{"compound": "Heusler TiCo2Sn", "space_group": "Fm-3m", "system": "Al substituting for Sn, 1 in 8", "method": "r²SCAN", "a-axis lattice constant [angstrom]": 6.030, "mean dopant–neighbour distance over the 8 closest atoms [angstrom]": 2.541, "change in cell volume per atom [%]": -1.449}
{"compound": "K3TaO8", "space_group": "I-42m", "system": "Sr substituting for K (4-fold site), 1 in 6", "method": "r²SCAN+rVV10", "total spin magnetic moment of the cell [μ_B]": 1, "maximum site-projected spin moment [μ_B]": 0.118}
{"compound": "fcc Ti", "system": "(110) surface, 8.6 Å slab", "method": "GGA-PBEsol", "vacuum work function [eV]": 3.35, "experiment": "Ti (hcp, P63/mmc): work function = 4.33 eV"}
{"compound": "Ge3SeSn2Te4", "space_group": "Cm, No. 8", "system": "(010) surface, 4.2 Å slab", "method": "GGA-PBE", "remark": "doubtful: the k-mesh, or the interpolation on it, may be too coarse", "calculated minimum direct energy gap [eV]": 0.768}
{"compound": "MoSi2-type AlCr2", "system": "(100) surface, 7.3 Å slab", "method": "GGA-PBEsol", "remark": "doubtful", "electronic DOS in a window of about ±0.2 eV centered on the Fermi energy [states/eV per atom]": 1.243}
{"compound": "ZrTi2C3", "space_group": "P-3m1", "system": "(10-10) surface, 11.0 Å film", "method": "r²SCAN", "electronic DOS in a window of about ±0.2 eV centered on the Fermi energy [states/eV per atom]": 0.472}
{"compound": "Ga4SSe2Te", "space_group": "P3m1, No. 156", "system": "Ge incorporated on the Ga sublattice (site 2 of 4), substituted fraction x = 1/16", "method": "r²SCAN+D3(BJ)", "substitution energy [eV]": 1.84}
{"compound": "AsLaMn", "space_group": "P4/nmm, No. 129", "system": "(100) surface, 10.0 Å slab", "method": "SevenNet-0 (machine-learned potential)", "surface energy γ [J/m^2]": 0.83}
{"compound": "tetragonal rutile O2V", "system": "(100) surface, 11.3 Å slab", "method": "GGA-PBE", "vacuum work function [eV]": 5.63, "experiment": "O2V (P21/c): work function = 4.81 eV"}
{"compound": "FeTa", "space_group": "Pm-3m, No. 221", "method": "EAM (force field)", "bulk modulus B [GPa]": 176}
{"compound": "MnP", "space_group": "Pnma", "system": "(100) surface, 10.4 Å film", "method": "DFT-LDA", "remark": "doubtful", "vacuum work function [eV]": 5.15}
{"compound": "fcc Cu", "system": "(110) surface, 7.6 Å slab", "method": "PBEsol+D3(BJ)", "remark": "doubtful: it includes the strain energy of another functional's geometry", "surface energy γ [J/m^2]": 2.86, "experiment": "Cu (Fm-3m): mean surface energy = 1.65 J/m² (solid-vapour)"}
{"compound": "MoN", "space_group": "P31c, No. 159", "system": "C incorporated on the N sublattice (site 2 of 2), substituted fraction x = 1/16", "method": "GGA-PBE", "remark": "doubtful: it includes the strain energy of another functional's geometry", "substitution energy [eV]": 1.16}
{"compound": "S4SnTi", "space_group": "P2/m, No. 10", "system": "two-dimensional crystal, 1-layer", "method": "PBE+D3(BJ)", "mean nearest-neighbour (NN) spacing [angstrom]": 2.472, "thickness excluding van der Waals radii [angstrom]": 2.923, "a-axis lattice constant [angstrom]": 3.516, "cell length b [angstrom]": 6.220}
{"compound": "Bi2GeS2Te2", "space_group": "R3m, No. 160", "system": "two-dimensional crystal, 1-layer", "method": "DFT-LDA", "heat of formation [eV/atom]": -0.21}
{"compound": "rhombohedral Sb", "method": "GGA-PBEsol", "remark": "doubtful", "electronic DOS in a window of about ±0.4 eV centered on the Fermi energy [states/eV per atom]": 0.169}
{"compound": "A15 Mo3Si", "space_group": "Pm-3n, No. 223", "system": "Bi incorporated on the Si sublattice, substituted fraction x = 1/8", "method": "GGA-PBE", "a-axis lattice constant [angstrom]": 4.941, "mean dopant–neighbour distance over the 12 closest atoms [angstrom]": 2.859, "change in cell volume per atom [%]": 2.425}
{"compound": "IrSi2Ti", "space_group": "P2_1/m, No. 11", "system": "(010) surface, 6.0 Å slab", "method": "GGA-PBE", "remark": "doubtful: it includes the strain energy of another functional's geometry", "surface energy γ [J/m^2]": 1.34}
{"compound": "AgInS2", "space_group": "Pna2_1, No. 33", "system": "(100) surface, 10.5 Å slab", "method": "PW91", "IP [eV]": 5.77}
{"compound": "AlInP2", "system": "(11-20) surface slab, t_film ≈ 8 Å, surface ∥ parent {110}_cubic", "method": "WC", "IP [eV]": 5.58}
{"compound": "1T-Se2Sn", "system": "two-dimensional crystal, 1-layer", "method": "PBEsol+D3", "conduction band minimum below the vacuum level [eV]": 5.20, "experiment": "Se2Sn (P-3m1): electron affinity = 5.18 eV (n-type)"}
{"compound": "HfSnO4", "space_group": "Pnc2", "system": "(010) surface, 4.9 Å film", "method": "GGA-PBE", "calculated minimum direct energy gap [eV]": 2.239}
{"compound": "O3-type NaCrS2", "space_group": "R-3m", "system": "Co substituting for Cr, 1 in 7", "method": "r²SCAN", "total spin magnetic moment of the cell [μ_B]": 18, "maximum site-projected spin moment [μ_B]": 3.018}
{"compound": "HgSTeZn", "space_group": "R3m, No. 160", "system": "(11-20) surface, 6.5 Å slab", "method": "PBE+D3", "remark": "doubtful: it includes the strain energy of another functional's geometry", "surface energy γ [J/m^2]": 0.49}
{"compound": "MnOF", "space_group": "Pnma", "system": "sheet, 1 layer", "method": "PBE+U", "maximum site-projected spin moment [μ_B]": 3.842}
{"compound": "C2SiTa", "space_group": "P3m1, No. 156", "system": "(11-20) surface, 8.0 Å slab", "method": "r²SCAN", "remark": "doubtful: the gap is so narrow that the bands may be crossed or inverted", "calculated minimum direct energy gap [eV]": 0.132}
{"compound": "GeSi3Ti2", "space_group": "C2, No. 5", "method": "optB88-vdW", "calculated E_gap [eV]": 0.00}
{"compound": "Mo2Nb", "space_group": "Fmmm, No. 69", "system": "(100) surface, 8.0 Å slab", "method": "r²SCAN", "vacuum work function [eV]": 3.93}
{"compound": "NaBaIn2GaP4", "space_group": "P-42m", "method": "rSCAN", "remark": "doubtful: it includes the strain energy of another functional's geometry", "formation energy referenced to the P-43m phases of NaBaIn3P4 and NaBaGa3P4 [meV per atom]": -13.59}
{"compound": "HfMoSi", "space_group": "Pnma, No. 62", "system": "(001) surface, 8.1 Å slab", "method": "GGA-PBEsol", "mean nearest-neighbour (NN) spacing [angstrom]": 2.564, "height difference between the highest and lowest nuclei in the film [angstrom]": 6.454, "minimum nearest-neighbour distance [angstrom]": 2.481}
{"compound": "BaMg2Sb2", "space_group": "P-3m1, No. 164", "system": "(10-11) surface, 7.4 Å slab", "method": "DFT-LDA", "remark": "doubtful: it includes the strain energy of another functional's geometry", "surface energy γ [J/m^2]": 0.83}
{"compound": "β-quartz O2Si", "method": "GGA-PBE", "cell volume per atom [Å³/atom]": 14.0, "experiment": "volume = 13.23 Å³/atom (diffraction)"}